Simulation summary

Formula & Space group & Method & Result & experimental value \\
\hline
Tl2HgGeSe4 & I-42m & hybrid DFT (HSE06) & calculated minimum direct band gap 1.17 eV; calculated electronic band gap Eg with SOC included 0.95 eV; calculated direct band gap with SOC 0.95 eV & band gap 1.28 eV (tetragonal I-42m, 300 K, optical absorption) \\
PbBiO2F & P3m1 & hybrid DFT (HSE06) & calculated minimum direct band gap 3.53 eV; calculated electronic band gap Eg with SOC included 2.96 eV; calculated direct band gap with SOC 3.35 eV & - \\
C7H13IO5 & C2 & hybrid DFT (HSE06) & calculated minimum direct band gap 5.01 eV; calculated electronic band gap Eg with SOC included 4.79 eV; calculated direct band gap with SOC 4.90 eV & - \\
PbZnNiO4 & Imma & r²SCAN+U & calculated minimum direct band gap 0.55 eV; calculated electronic band gap Eg with SOC included 0.57 eV & - \\
LiInTeSe & Cc & r²SCAN+rVV10 & calculated minimum direct band gap 1.85 eV; calculated electronic band gap Eg with SOC included 1.71 eV & - \\
Dion–Jacobson layered perovskite CsLaNb2O7 & - & GW (G0W0 from r²SCAN) & calculated minimum direct band gap 3.69 eV; quasiparticle residue at the top of the valence band 0.75; Z_CBM 0.80; calculated electronic band gap Eg with SOC included 3.41 eV; calculated direct band gap with SOC 3.65 eV & - \\
Tl2Hf(BO3)2 & R-3m & r²SCAN+rVV10 & calculated minimum direct band gap 4.06 eV; calculated electronic band gap Eg with SOC included 3.72 eV & - \\
AuAsS & Pca21 & GW (G0W0 from r²SCAN) & calculated minimum direct band gap 1.22 eV; quasiparticle residue at the top of the valence band 0.75; Z_CBM 0.77; calculated electronic band gap Eg with SOC included 0.88 eV; calculated direct band gap with SOC 1.12 eV & - \\
LiTlBi2O6 & R3 & DFT (r2SCAN) & calculated minimum direct band gap 1.30 eV; calculated electronic band gap Eg with SOC included 1.06 eV & - \\
Sr2CrO4Cl & Pbcm & hybrid DFT (HSE06) & calculated minimum direct band gap 2.40 eV & - \\
BaGa2B2O7 & Cmcm & GW (G0W0 from r²SCAN) & calculated minimum direct band gap 7.15 eV; quasiparticle residue at the top of the valence band 0.79; Z_CBM 0.85; calculated electronic band gap Eg with SOC included 7.11 eV; calculated direct band gap with SOC 7.15 eV & - \\
Rb2ScNpTe4 & P2/m & hybrid DFT (HSE06) & calculated minimum direct band gap 1.40 eV & - \\
CsRbPbCl4 & I4mm & hybrid DFT (HSE06) & calculated minimum direct band gap 3.35 eV; calculated electronic band gap Eg with SOC included 2.42 eV; calculated direct band gap with SOC 2.42 eV & - \\
CsPtHCl6 & P1 & hybrid DFT (HSE06) & calculated minimum direct band gap 2.92 eV; calculated electronic band gap Eg with SOC included 2.82 eV; calculated direct band gap with SOC 2.95 eV & - \\
AgHg3As2Cl3 & C2/c & r²SCAN+rVV10 & calculated minimum direct band gap 1.49 eV; calculated electronic band gap Eg with SOC included 1.41 eV & - \\
Ra3Hf2Se7 & I4/mmm & r²SCAN+rVV10 & calculated minimum direct band gap 1.02 eV; calculated electronic band gap Eg with SOC included 0.72 eV & - \\
TlCoF5 & C2/c & hybrid DFT (HSE06) & calculated minimum direct band gap 2.02 eV; calculated electronic band gap Eg with SOC included 2.04 eV & - \\
K4NpF10 & I4/m & hybrid DFT (HSE06) & calculated minimum direct band gap 0.20 eV & - \\
Ag2CdSiTe3Se & Cm & GW (G0W0 from r²SCAN) & calculated minimum direct band gap 1.25 eV; quasiparticle residue at the top of the valence band 0.76; Z_CBM 0.78; calculated electronic band gap Eg with SOC included 1.14 eV; calculated direct band gap with SOC 1.14 eV & - \\
TlCrPuO6 & P-31c & hybrid DFT (HSE06) & calculated minimum direct band gap 1.79 eV & - \\
C12H12Br2N8 & C2/c & hybrid DFT (HSE06) & calculated minimum direct band gap 4.17 eV; calculated electronic band gap Eg with SOC included 4.17 eV & - \\
2H-AgGaO2 & - & hybrid DFT (HSE06) & calculated minimum direct band gap 3.41 eV; calculated electronic band gap Eg with SOC included 2.06 eV & AgGaO2 (β, cristobalite type): band gap 2.18 eV; AgGaO2 (Pna21): band gap 2.19 eV (powder) \\
CoSiC4O4F3 & Cmce & r²SCAN+U+rVV10 & calculated minimum direct band gap 4.29 eV & - \\
RaLa2Fe2O7 & I4/mmm & hybrid DFT (HSE06) & calculated minimum direct band gap 3.79 eV; calculated electronic band gap Eg with SOC included 3.71 eV & - \\
AgPS & Pnma & hybrid DFT (HSE06) & calculated minimum direct band gap 1.05 eV; calculated electronic band gap Eg with SOC included 0.89 eV & - \\
C6H8Cl2CuN4 & P-1 & hybrid DFT (HSE06) & calculated minimum direct band gap 3.47 eV & - \\
CsRbTlF3 & P21/m & hybrid DFT (HSE06) & calculated minimum direct band gap 4.61 eV; calculated electronic band gap Eg with SOC included 4.26 eV; calculated direct band gap with SOC 4.53 eV & - \\
β-K2SO4-type Rb2ZnBr4 & - & hybrid DFT (HSE06) & calculated minimum direct band gap 4.96 eV; calculated electronic band gap Eg with SOC included 4.87 eV & - \\
defect chalcopyrite ZnAl2Se4 & - & GW (G0W0 from r²SCAN) & calculated minimum direct band gap 3.92 eV; quasiparticle residue at the top of the valence band 0.79; Z_CBM 0.81; calculated electronic band gap Eg with SOC included 3.80 eV; calculated direct band gap with SOC 3.80 eV & band gap 3.68 eV (single crystal, 10 K, direct, from A exciton series limit, E||c, excitonic reflection spectra), band gap 3.52 eV (13 K, optical energy gap) \\
Sr3CdRhO6 & R-3c & DFT (r2SCAN) & calculated minimum direct band gap 0.15 eV & - \\
Cs4RbCuSb2 & R-3m & hybrid DFT (HSE06) & calculated minimum direct band gap 1.75 eV; calculated electronic band gap Eg with SOC included 1.36 eV; calculated direct band gap with SOC 1.60 eV & - \\
Na6ZnSn2 & C2/m & hybrid DFT (HSE06) & calculated minimum direct band gap 0.40 eV; calculated electronic band gap Eg with SOC included 0.15 eV; calculated direct band gap with SOC 0.39 eV & - \\